First-principles data

PtAu2Cu4 in I4/mmm by EAM (force field) (remark: doubtful: it relaxed to a cell whose proportions differ from the given one's by over 8%) => Voigt–Reuss–Hill shear modulus 30.02 GPa, Hill Young's modulus EH 82.69 GPa, elastic modulus C11 178.2 GPa, elastic modulus C12 62.04 GPa, elastic modulus C13 97.86 GPa, elastic modulus C33 138.6 GPa
Mn3CuN (manganese copper nitride) in P-4m2, with the lattice vectors of Mn3GaN by r2SCAN => net spin moment 0.00 Bohr magnetons per atom
CoNi5Mg2C2 in I4/mmm by PBEsol => net spin moment 0.11 Bohr magnetons per atom
Pt4Mg3In5 in P-43m by r²SCAN+rVV10 => volume 21.0 Å3/atom
Mn3CrRu4 in Im-3m by PET-OMat-S (machine-learned potential) (remark: without LO-TO splitting) => top zone-centre optical mode 270 1/cm
VPt2Se4Te2 in C2/m by TPSS => density of states within about 0.2 eV of the Fermi energy 0.465 states/eV per atom, spin polarization around the Fermi energy 54.62 %, largest on-site spin moment 1.626 μ_B
Co3NiCu8 in P-3m1 by PBEsol+SOC => net spin moment 0.39 Bohr magnetons per atom
zincblende Si0.5Ge0.5, under biaxial strain of +1.2% in the (111) plane by PET-OMAD-S (machine-learned potential) => strain energy Es 3.373 meV per atom, ⟨σ∥⟩ (tension positive) 2.038 GPa
IrRhZnAl in F-43m, -2.4% biaxial strain in the (110) plane by r2SCAN => volume 12.9 Å3/atom
InGa5Sb6 in R3 by r2SCAN => frequency of the lowest Γ-point optical mode (negative values denote imaginary frequencies) 39.21 1/cm
CaWO4 (calcium tungsten oxide) in I4_1/a, +2.25% [110]/[001] shear strain by HISS (remark: without LO-TO splitting) => top zone-centre optical mode 979 1/cm [observed: unstrained CaWO4 (I41/a): highest zone-centre phonon 911 cm⁻¹ (room-temperature Raman scattering)]
ordered ZrCuGe0.5Si0.5Sb in P-4m2, with the lattice vectors of Zr2Cu2GeSiAs2 by r2SCAN => phonon resistivity ρph perpendicular to c at room temperature 15.79 μΩ cm, 300 K lattice-scattering resistivity along c 44.79 μΩ cm, λep 0.200, electron MFP at room temperature 15.90 nm